First-principles data

## Sr<sub>3</sub>P<sub>4</sub> (space group Fdd2, #43)
DD-r²SCANH with spin-orbit coupling results
energy by which the lowest direct gap exceeds the band gap with the DD-r2SCANH functional: 0.18 eV

## Mg2InSbTe2 (space group P3m1)
r²SCAN results
calculated density: 4.34 g/cm3
formation energy ΔE<sub>cp</sub> relative to the most competing phases: 38 meV per atom
cohesive energy per atom: 2.90 eV per atom

## NaLuPb (space group P6<sub>3</sub>/mmc, #194)
r²SCAN results
enthalpy of formation: -0.40 eV per atom

## ordered Mg<sub>0.5</sub>Zn<sub>0.5</sub>S (space group Pna2<sub>1</sub>, #33)
r²SCANh results
enthalpy of formation: -1.34 eV per atom

## MnTe (space group Pnma)
r²SCAN+rVV10 results
enthalpy of formation: -0.52 eV per atom
experimental value: MnTe (P63/mmc): formation enthalpy = -26.6 kcal/mol (298 K, calorimetry)

## Sr<sub>2</sub>GeTcO<sub>6</sub> (space group P4/mmm, #123)
r²SCAN results
calculated density: 6.24 g/cm3
formation energy ΔE<sub>cp</sub> relative to the most competing phases: 55 meV per atom
cohesive energy per atom: 5.50 eV per atom
electronic DOS g(E<sub>F</sub>): 0.01 per eV per atom

## BaSn2O2(OH)2 (space group P21/m), element: Sn
r²SCAN+rVV10 results
site-to-site spread in ¹¹⁹Sn isomer shift (δ<sub>max</sub> − δ<sub>min</sub>): 0.01 mm/s
peak separation of the ¹¹⁹Sn quadrupole doublet: 2.41 mm/s

## Ti<sub>3</sub>MoAs<sub>2</sub> (space group P2<sub>1</sub>/m, #11)
r²SCAN results
average volume per atom: 15.8 Å3/atom

## Ni<sub>6</sub>Ga<sub>2</sub>B (space group Fm-3m, #225)
GGA-PBE results
net spin moment: 0.00 Bohr magnetons per atom

## TiNi2ZnSb2 (space group I-42d)
GGA-PBE results
net spin moment: 0.00 Bohr magnetons per atom

## HfRh (space group Cmcm)
GGA-PBE results
average volume per atom: 17.9 Å3/atom
experimental value: HfRh (Pm-3m): volume = 16.80 Å³/atom (diffraction)

## VRhSn (space group F-43m, #216)
HSE06 results
theoretical energy gap: 1.31 eV